crystal; symmetry; case; method; result; lab value
Zr3InC; Cmcm; (011) surface; DFT (r2SCAN); electron work function 3.61 eV; -
AgCd2AlS4 (110); I-42m; -; DFT (r2SCAN); E_surf 0.52 J m⁻²; -
RbLuSe2; R-3m; -; DFT (r2SCAN); mean atomic volume 29.4 Å^3/atom; volume 29.06 Å³/atom (153 K, diffraction)
AuSeO3; P-1; -; DFT (r2SCAN); mean atomic volume 16.3 Å^3/atom; -
NaNbO3; R3c; -; hybrid DFT (HSE06); net magnetization 0.00 μB/atom; -
BaZnO2; Cmcm; -; hybrid DFT (HSE06); "calculated min. direct gap 3.86 eV; calculated band gap including spin-orbit coupling 3.86 eV"; -
α-Si3N4; P31c; -; SCAN; theoretical density 3.20 g cm⁻³; density 3184 kg/m³ (α)
KBaBiO4; P4/nmm; -; r2SCAN+rVV10; mean atomic volume 17.1 Å^3/atom; -
Mg2Rh3Sn (151); Cmmm; -; DFT (r2SCAN); electron work function 4.31 eV; -
LiScBr4; P2/m; -; r2SCAN+rVV10; formation enthalpy -1.87 eV atom⁻¹; -
Fe4Ni15Sn; P4/mmm; -; DFT (r2SCAN); "elongation of the equilibrium morphology 1; flatness of the minimum-surface-energy crystal shape 1.28; mean surface energy of the equilibrium morphology 2.09 J m⁻²; formation energy at a particle size of 5 nm 0.071 eV atom⁻¹; degree of sphericity of the equilibrium crystal habit 0.92"; -
NaCl-type LaTe; -; -; DFT (LDA); mean atomic volume 31.9 Å^3/atom; volume 33.11 Å³/atom (diffraction)
Y7Ru2Te2 (031); Imm2; -; DFT (r2SCAN); E_surf 0.86 J m⁻²; -
AgCuInGaTe4; I-4; neutral Te vacancy, Te-rich; r2SCAN+rVV10; ΔEf 2.34 eV; -
TiRhCu2; I4/mmm; -; DFT (r2SCAN); mean atomic volume 13.0 Å^3/atom; -
InSiS3; P-31m; -; DFT (r2SCAN); mean atomic volume 23.0 Å^3/atom; -
Mn3CoSi4; R3; compare: elements; RPBE; "RPBE equilibrium volume 11.55 Å^3/atom; E_form (GGA-RPBE) -0.433 eV atom⁻¹; largest atomic magnetic moment calculated with the RPBE functional 0.71 Bohr magnetons"; -
GdAuTe2; P-421m; -; r2SCAN+rVV10; "rigidity modulus 24 GPa; Young's modulus 61 GPa"; -
Rb2ZnSnSe4; I-4; -; DFT (r2SCAN); bulk modulus B0 24 GPa; -
Zr5RuSb3 (21-30); P63/mcm; -; DFT (PBEsol); E_surf 1.32 J m⁻²; -
Ca3In2Cl8; R-3m; -; r2SCAN+rVV10; formation enthalpy -2.20 eV atom⁻¹; -
LaMgNi8B2; P6/mmm; (11-22) surface, no spin; DFT (r2SCAN); E_surf 2.06 J m⁻²; -
PbCdTe2; R-3m; -; r2SCAN+rVV10; "theoretical density 7.76 g cm⁻³; energy above the convex hull of competing phases 63 meV per atom; cohesion energy 2.80 eV atom⁻¹"; -
Fe8Ni; C2/m; elements: metals; DFT (r2SCAN); formation energy E_f of the most favorable swap defect between two different elements 0.06 eV; -